Computed values

We ran r²SCAN on Cd₃AuSr₄ (P4/mmm, No. 123) and found that its shear modulus is 16 GPa and its Young's modulus is 41 GPa.
We ran HSE06 on TaMg₂N₃ (Cmc2₁, No. 36) and found that its calculated least direct gap is 4.33 eV.
When GaCdPS (R3m, No. 160) is calculated with HSE06, the magnetic moment is 0.00 μB/atom.
We ran r2SCAN+rVV10 on ScBiS₂ (P2₁/m, No. 11) and found that its volume is 24.6 Å³/atom.
We ran HSE06+D3 on Mg2Ga2S5 (P-3m1) and found that its volume is 19.2 Å³/atom.
When a neutral Ag vacancy in AgInTeS (I212121) (Ag-rich) is calculated with r2SCAN+rVV10, the formation energy is 0.70 eV.
We ran r²SCAN on ordered ScSe₀.₂₅S₀.₇₅ (Cmmm, No. 65) and found that its formation energy is -2.04 eV/atom.
We ran r²SCAN on Nb₃N₂(131) (C2/m, No. 12) and found that its surface energy is 1.70 J/m2.
When In₂Co₃O₈ (C2/m, No. 12) is calculated with r2SCAN+U, the magnetic moment is 0.00 μB/atom.
When the (11-1) surface of Fe2Co13 (C2/m) is calculated with r²SCAN, the surface energy is 2.72 J/m2.
We ran HSE06 on AlNbO₄ (aluminum niobate) (P4̄2₁m, No. 113) and found that its calculated band gap is 3.72 eV.
We ran r2SCAN+rVV10 on PtBa (P6₃/mmc, No. 194) and found that its volume is 29.9 Å³/atom. Experiment gives it a volume of 30.01 Å³/atom (293 K, diffraction).
We ran r²SCAN on cubic perovskite NbBaO₃ (face: (1 0 0)) and found that its surface energy of the lowest termination of (100) is 0.72 J/m².
We ran r²SCAN on GaZr₃₅ (P6̄m2, No. 187) (ISPIN = 1) and found that its volume is 23.2 Å³/atom.
We ran HSE06 on Al₄CdSb₄S (R3m, No. 160) and found that its calculated least direct gap is 1.35 eV.
When Bi₅VTi₁₀ (I422, No. 97) is calculated with r²SCAN, the density is 8.41 g/cm³, the cohesive energy is 4.12 eV/atom and the states at Fermi level is 0.73 per eV per atom.
We ran a calculation of effective masses (r2SCAN on HSE06's structure, without spin-orbit coupling) on ordered Sr₀.₂₅Ca₀.₇₅O (Pm3̄m, No. 221) and found that its holes' distance to the next band at their edge is 0.00 eV.
We ran r²SCAN on IrSc₂O₆ (P321, No. 150) and found that its calculated least direct gap is 0.94 eV and its calculated band gap with spin-orbit coupling is 0.64 eV.
We ran r²SCAN on Zr₁₅MnO₃₂ (P1, No. 1) (remark: the magnetic order is undecided) and found that its largest atomic moment is 2.56 μB, its magnetisation is 0.07 T and its lead of parallel spins over the best other order is 0.0 meV per magnetic atom.
When Al₂Cu₄La (I4/mmm, No. 139) is calculated with r²SCAN, the calculated band gap is 0.00 eV.
When Sc₂Ba₂O₅ (Pbam, No. 55) is calculated with r²SCAN, the depth of the self-trapped hole's level is 1.35 eV and the hole self-trapping energy is 0.513 eV.
When Zn₉Au₂Sr(110) (I4₁/amd, No. 141) is calculated with the study of adsorption in HSE06+D4 (starting from r2SCAN's structures), the adsorption energy of OH by HSE06+D4 is -1.12 eV, the adsorption energy of Cl by HSE06+D4 is -1.96 eV and the adsorption energy of Cl less that of OH by HSE06+D4 is -0.84 eV.
When ZnLiKO₂ (C2/m, No. 12) is calculated with HSE06, the calculated least direct gap is 3.96 eV.
We ran r²SCAN on Fe₃ScSi₂ (P6/mmm, No. 191) and found that its largest atomic moment is 2.21 μB, its magnetisation is 0.00 T, its size of the spin polarisation at Fermi level is 0.00 % and its lead of parallel spins over the best other order is -81 meV per magnetic atom.
When WCrO₄ (Cmmm, No. 65) is calculated with r²SCAN, the formation energy is -2.31 eV/atom.
When WNb₇ (I4/mmm, No. 139) is calculated with r²SCAN, the volume is 17.7 Å³/atom.
When Au₄Pd₄Mg (I4/mmm, No. 139) is calculated with r²SCAN, the shear modulus is 47 GPa and the Young's modulus is 128 GPa.
When CdKB₃O₆ (C2/c, No. 15) is calculated with r²SCAN, the volume is 13.0 Å³/atom. Measurements on it find a volume of 12.95 Å³/atom (298 K, diffraction).
When BiAu₃Sr₂ (Imm2, No. 44) is calculated with r²SCAN, the formation energy is -0.78 eV/atom.
When ScSbSe₃ (R3m, No. 160) is calculated with r2SCAN+D4, the formation energy is -1.09 eV/atom.
We ran HSEsol on Zn₈Cd₇SrTe₁₂Se₄ (P1, No. 1) and found that its volume is 29.5 Å³/atom.
We ran r²SCAN on ordered Mg₀.₅Zn₀.₅Te₀.₅Se₀.₅ (R3m, No. 160) and found that its electronic permittivity by r2SCAN is 5.83.